Simulation summary

| Compound | Space group | Case | Functional | Remark | Result | experiment |
|---|---|---|---|---|---|---|
| Zn4MgO5 | Immm | -1% (001) biaxial strain | r2SCAN meta-GGA | - | lattice constant a 2.985 Å; lattice constant b 4.218 Å; lattice constant c 15.19 Å; density 6.351 g/cm³; mean distance to the nearest neighbour 2.106 Å; shortest distance from Zn to its first shell of neighbours 2.109 Å | - |
| Sn4CoPd2 | C2/m | -1.5% (001) biaxial strain | r2SCAN meta-GGA | - | lattice constant a 12.98 Å; lattice constant b 3.625 Å; lattice constant c 6.649 Å; density 8.928 g/cm³; mean distance to the nearest neighbour 2.597 Å; shortest distance from Pd to its first shell of neighbours 2.667 Å | - |
| MgLi2SiS4 | I-4 | -1% (001) biaxial strain | HSE06 hybrid DFT | - | lattice constant a 5.529 Å; lattice constant c 10.50 Å; density 2.013 g/cm³; mean distance to the nearest neighbour 2.245 Å; shortest distance from Si to its first shell of neighbours 2.127 Å; longest distance from Si to its first shell of neighbours 2.127 Å | - |
| SiO2 | P212121 | +1% biaxial strain in the (010) plane | r2SCAN meta-GGA | - | lattice constant a 6.999 Å; lattice constant b 7.124 Å; lattice constant c 7.067 Å; density 2.265 g/cm³; mean distance to the nearest neighbour 1.612 Å; shortest distance from Si to its first shell of neighbours 1.612 Å | unstrained SiO2 (phase not stated): density = 2.65 g/cm³ (crystalline) |
| PbS | Cmcm | - | r2SCAN+rVV10 | - | lattice constant a 4.129 Å; lattice constant b 11.73 Å; lattice constant c 4.259 Å; density 7.700 g/cm³; mean distance to the nearest neighbour 2.682 Å | PbS (galena, Fm-3m): density = 7.58 g/cm³ (specific gravity) |
| Rh | Fm-3m | +1.2% [111] uniaxial strain | r2SCAN meta-GGA | - | lattice constant a 3.809 Å; density 12.37 g/cm³; mean distance to the nearest neighbour 2.680 Å; shortest distance from Rh to its first shell of neighbours 2.680 Å; longest distance from Rh to its first shell of neighbours 2.706 Å; mean transverse strain -0.235 % | unstrained Rh (Fm-3m): density = 12.42 g/cm³ (293 K, X-ray); unstrained Rh (fcc, Fm-3m): a = 3.794 Å |
| Cu4RbFr3 | Pmmm | +1% (001) biaxial strain | r2SCAN meta-GGA | - | lattice constant a 4.353 Å; lattice constant b 6.162 Å; lattice constant c 12.11 Å; density 5.158 g/cm³; mean distance to the nearest neighbour 3.684 Å; shortest distance from Cu to its first shell of neighbours 3.615 Å | - |
| Zn5Cd2S5Se2 | R3m | - | r2SCAN meta-GGA | - | lattice constant a 3.955 Å; lattice constant c 68.39 Å; density 4.678 g/cm³; mean distance to the nearest neighbour 2.376 Å | - |
| fergusonite NbLuO4 | - | +2% [010] uniaxial strain | HSE06 hybrid DFT | - | lattice constant a 6.957 Å; lattice constant b 11.08 Å; lattice constant c 5.019 Å; density 7.636 g/cm³; mean distance to the nearest neighbour 1.935 Å; shortest distance from O to its first shell of neighbours 1.843 Å | NbLuO4 (C2/c): a = 6.981, b = 10.827, c = 5.041 Å (single crystal, single-crystal X-ray diffraction, on the paper's own axes) |
| Ga2BN3 | Imm2 | - | r2SCAN meta-GGA | - | lattice constant a 2.959 Å; lattice constant b 8.888 Å; lattice constant c 4.275 Å; density 5.680 g/cm³; mean distance to the nearest neighbour 1.706 Å; shortest distance from N to its first shell of neighbours 1.553 Å | - |
| Ga4In3Sb3As4 | R3m | - | r2SCAN meta-GGA | - | lattice constant a 4.284 Å; lattice constant c 73.68 Å; density 5.481 g/cm³; mean distance to the nearest neighbour 2.568 Å; shortest distance from In to its first shell of neighbours 2.629 Å; longest distance from In to its first shell of neighbours 2.844 Å | - |
| Ni3Co3Ru | R3m | +1.5% (0001) biaxial strain | r2SCAN meta-GGA | - | lattice constant a 2.565 Å; lattice constant c 42.46 Å; density 9.348 g/cm³; mean distance to the nearest neighbour 2.480 Å; shortest distance from Ni to its first shell of neighbours 2.463 Å; longest distance from Ni to its first shell of neighbours 2.565 Å | - |
| Ga2Hf4S | C2/m | - | r2SCAN meta-GGA | doubtful | lattice constant a 10.86 Å; lattice constant c 7.704 Å | - |
| Ga2Ir3Fe | P4/mmm | +2% (110) biaxial strain | DFT (PBEsol) | - | lattice constant a 2.998 Å; lattice constant c 9.223 Å; density 15.47 g/cm³; mean distance to the nearest neighbour 2.573 Å; shortest distance from Ir to its first shell of neighbours 2.560 Å; longest distance from Ir to its first shell of neighbours 2.669 Å | - |
| Ga4Pd2Cu2Y3 | Cm | +3% (001) biaxial strain | r2SCAN meta-GGA | - | lattice constant a 16.19 Å; lattice constant b 4.271 Å; lattice constant c 6.731 Å; density 7.089 g/cm³; mean distance to the nearest neighbour 2.663 Å; shortest distance from Pd to its first shell of neighbours 2.547 Å | - |
| MnRh2In | P4/mmm | +2% biaxial strain in the (001) plane | r2SCAN meta-GGA | - | lattice constant a 3.193 Å; lattice constant c 6.106 Å; density 10.02 g/cm³; mean distance to the nearest neighbour 2.709 Å; shortest distance from In to its first shell of neighbours 2.758 Å; longest distance from In to its first shell of neighbours 3.193 Å | - |
| PtP | R-3m | -1.5% (0001) biaxial strain | r2SCAN meta-GGA | - | lattice constant a 3.873 Å; lattice constant c 15.08 Å; density 11.49 g/cm³; mean distance to the nearest neighbour 2.348 Å; shortest distance from P to its first shell of neighbours 2.348 Å; longest distance from P to its first shell of neighbours 2.571 Å | - |
| MgCd2Hg2Te5 | C2/m | at 2 GPa | r2SCAN meta-GGA | - | lattice constant a 14.09 Å; lattice constant b 4.203 Å; lattice constant c 10.38 Å; density 7.891 g/cm³; mean distance to the nearest neighbour 2.954 Å; shortest distance from Cd to its first shell of neighbours 2.973 Å | - |
| BaSi7P10 | P1 | -0.8% (001) biaxial strain | HSE06 hybrid DFT | - | lattice constant a 6.144 Å; lattice constant b 8.060 Å; lattice constant c 8.205 Å; density 2.939 g/cm³; mean distance to the nearest neighbour 2.287 Å; shortest distance from P to its first shell of neighbours 2.185 Å | BaSi7P10 (P1): a = 6.154, b = 8.042, c = 8.14 Å (single crystal, single-crystal X-ray diffraction, on the paper's own axes) |
| Mn2HfZr2S8 | C2/m | - | DFT (PBEsol) | - | lattice constant a 11.64 Å; lattice constant b 7.171 Å; lattice constant c 6.315 Å; density 4.595 g/cm³; mean distance to the nearest neighbour 2.440 Å; β of the conventional cell 94.10 ° | - |
| Mn3PdPt2 | P3m1 | ferromagnetic | DFT (PBEsol) | - | lattice constant a 2.742 Å; lattice constant c 12.73 Å; density 13.25 g/cm³; mean distance to the nearest neighbour 2.580 Å | - |
| C5H10F6N2O4S2 | P21/c | - | rVV10 | - | lattice constant a 7.437 Å; lattice constant b 14.16 Å; lattice constant c 12.32 Å; density 1.817 g/cm³; mean distance to the nearest neighbour 1.254 Å; β of the conventional cell 106.7 ° | - |
| Ga3Cd | Cmmm | -1% [010] uniaxial strain | r2SCAN meta-GGA | - | lattice constant a 6.335 Å; lattice constant b 8.225 Å; lattice constant c 2.918 Å; density 7.023 g/cm³; mean distance to the nearest neighbour 2.918 Å; shortest distance from Ga to its first shell of neighbours 2.918 Å | - |
| HgZn2CdSe4 | I-4 | - | HSE06 hybrid DFT | - | lattice constant a 5.945 Å; lattice constant c 11.76 Å; density 6.069 g/cm³; mean distance to the nearest neighbour 2.521 Å | - |